Calculated properties

GaIn3Se3S in P3m1, no. 156, +3% biaxial strain in the (0001) plane
functional: GW (G₀W₀@PBE)
remark: doubtful: the gap is so narrow that the bands may be crossed or inverted
computed energy gap: 0.07 eV

GST-225 (Ge2Sb2Te5) in Cm, no. 8, +2% biaxial strain in the (001) plane
functional: PBE
remark: doubtful: the gap is so narrow that the bands may be crossed or inverted
computed energy gap: 0.09 eV
lab value: unstrained Ge2Sb2Te5 (alloy, P-3m1): optical gap 0.5 eV (optical absorption edge)

YbNaS2 in R-3m, no. 166, -1% uniaxial strain along [0001]
functional: LAK
remark: 4f levels left out
computed energy gap: 3.08 eV
lab value: unstrained YbNaS2 (R-3m): band gap 2.7 eV (optical absorption)

Bi2Al4O9 in Pbam, +2% biaxial strain in the (001) plane, other dimensions held
functional: PBE0@PBE
computed energy gap: 4.88 eV

Sn2Cs2Cl3Br3 in P-4m2, no. 115
functional: HSE06@PBE
computed energy gap: 1.44 eV
lab value: CsSnCl1.5Br1.5 (alloy, Pm-3m): band gap 2.26 eV (diffuse reflectance)

rutile hafnium dioxide
functional: HSE06@PBE
computed energy gap: 5.82 eV
lab value: HfO2 (phase not stated): band gap 6.0 eV (gate oxide)

NaGaS2 in I4/mcm
functional: PBEsol
computed energy gap: 2.48 eV

MoSi3C4 in P3m1, no. 156, +3% shear strain between [11-20] and [1-100]
functional: GFN1-xTB (tight binding)
computed energy gap: 0.00 eV

wurtzite SnC in P63mc, started as wurtzite
functional: HSE03
computed energy gap: 1.58 eV

ordered Nb0.5Ta0.5O2 in P21/c, no. 14, at 4 GPa
functional: HSEsol
computed energy gap: 0.00 eV

Nb2Mo2S5Se3, sheet, +2% biaxial strain in its plane
functional: revPBE
computed energy gap: 0.00 eV

RuNbN in P3m1
functional: PBEsol
computed energy gap: 0.00 eV

indium(II) telluride (InTe) in P63/mmc, no. 194
functional: PBE+D3
computed energy gap: 0.16 eV
lab value: InTe (P63/mmc): band gap 1.8 eV (film, 2 layers, scanning tunnelling spectroscopy)

Sc2InN3 in Immm, +1.2% biaxial strain in the (001) plane
functional: mBJ
computed energy gap: 2.09 eV

Mo2SSe2Te in P3m1, at 8 GPa
functional: LDA
remark: doubtful: the gap is so narrow that the bands may be crossed or inverted
computed energy gap: 0.04 eV

ordered In2S1.5Se1.5 in P2/m, no. 10, -1.5% biaxial strain in the (001) plane
functional: HSE06+D3(BJ)-ATM
computed energy gap: 0.87 eV

VTi2C2Si in P63mc, no. 186
functional: PBE
computed energy gap: 0.00 eV

ReNbGe2Si2 in Cm, no. 8, -1% biaxial strain in the (001) plane
functional: PBEsol
computed energy gap: 0.00 eV

Al3NiPt in P3m1, no. 156, -0.5% biaxial strain in the (11-20) plane
functional: PBEsol
computed energy gap: 0.00 eV

tetragonal barium titanium oxide, at 2 GPa
functional: PBEsol
computed energy gap: 1.83 eV
lab value: BaTiO3 (P4mm) at ambient pressure: band gap 3.2 eV

ordered AlSe0.5S0.5 in P-6m2, no. 187
functional: HSE06@PBE
computed energy gap: 1.93 eV

CuAuTi2 in P4mm, no. 99
functional: LDA
computed energy gap: 0.00 eV

germanium monoselenide (GeSe), sheet
functional: HSE06
computed energy gap: 1.26 eV

BiRb3Cl6 in Fm-3m, no. 225
functional: HSE06@PBE
computed energy gap: 4.91 eV

ordered Ge0.25Sn0.75S in Cm, no. 8, at 2 GPa
functional: GW (G₀W₀@PBE)
computed energy gap: 0.44 eV
lab value: Ge0.25Sn0.75S (Pnma): band gap 1.27 eV (nanostructure, diffuse reflectance)

NiCrAs in P-62m, no. 189, -1.5% uniaxial strain along [11-20]
functional: LDA
computed energy gap: 0.00 eV

Ge11C3 in Cm
functional: LDA
computed energy gap: 0.00 eV

lead(II) telluride (PbTe) in Cmcm, no. 63
functional: AM05
computed energy gap: 0.63 eV
lab value: PbTe (phase not stated): band gap 0.31 eV (298 K, direct, at L point)

zinc-blende gallium(III) arsenide in F-43m, no. 216
functional: GW (G₀W₀@PBE)
computed energy gap: 0.61 eV
lab value: band gap 1.4 eV (cubic, 298 K)

BaGe4 in I4/mmm, no. 139
functional: PBE
computed energy gap: 0.00 eV

Ge5Si7 in Cm, no. 8
functional: PBEsol
computed energy gap: 0.40 eV

AlCo2Si2 in P-3m1, no. 164
functional: TPSS
computed energy gap: 0.00 eV